formula	space group	system	theory	remark	result	measured
CdZn4S5	R3m	-1.2% biaxial strain in the (0001) plane	PET-OMAD-S (machine-learned potential)	-	strain energy 2.528 meV atom⁻¹; mean in-plane stress (negative in compression) -1.685 GPa	-
1T-TiTe2	-	+2% (0001) biaxial strain	PBE+D3(BJ)	-	mean atomic volume 25.9 Å³ per atom	unstrained TiTe2 (P-3m1): volume 26.76 Å³/atom (diffraction)
WTiSSe3	P3m1, #156	(0001)-plane biaxial strain: -4.5%, cell clamped out of plane	GFN1-xTB (tight binding)	-	strain energy 42.34 meV atom⁻¹; mean in-plane stress (negative in compression) -9.068 GPa	-
L10 FePt	P4/mmm	-	GGA-PBE	-	DOS within ~0.2 eV of EF 0.668 states/eV per atom; Fermi velocity averaged over the Fermi surface 5.046 10⁵ m/s; spin polarisation near the Fermi level -41.39 %; largest on-site spin moment 2.928 μ_B; Drude plasma energy ħω_p averaged over directions 6.513 eV; in-plane Drude plasma frequency 6.758 eV	ordered moment 2.8 μB (for Fe, by neutron diffraction, on a bulk sample)
HfTiS4	P-4m2	-	GGA-PBEsol	-	calculated direct gap Eg,dir 0.292 eV	-
Ag2CdPb	Fm-3m	-	GGA-PBEsol	-	DOS within ~0.2 eV of EF 0.321 states/eV per atom; Fermi velocity averaged over the Fermi surface 11.84 10⁵ m/s; c11 71.29 GPa; c12 74.16 GPa; c44 8.82 GPa	-
TlSbPBr	R3m, #160	-	r²SCAN	-	calculated band gap 0.00 eV	-
B1 RbI	-	under 3 GPa	PBE0@PBE	-	calculated band gap 5.94 eV	RbI (rock salt, Fm-3m) at ambient pressure: band gap 6.3 eV (mostly low-temperature values)
ZrGeO4	I-4m2, #119	-	rigid-ion Morse (force field)	doubtful: it relaxed to a cell whose proportions differ from the given one's by over 8%	VRH shear modulus G 82.69 GPa; E_Hill 220.1 GPa; c11 437.3 GPa; c12 125.3 GPa; c13 143.6 GPa; c33 285.5 GPa	-
stannite Cu2MnSnSe4	I-42m, #121	-	GGA-PBEsol	-	mean atomic volume 22.9 Å³ per atom	-
ordered Cd0.75Zn0.25S0.75Se0.25	Pm, #6	ε_[010] = +1.5%, uniaxial	HSE06	-	calculated band gap 2.23 eV	-
cubic perovskite AgTaO3	-	(001)-plane biaxial strain: -3%, cell clamped out of plane	GGA-PBEsol	-	average electron effective mass 0.33 mₑ	-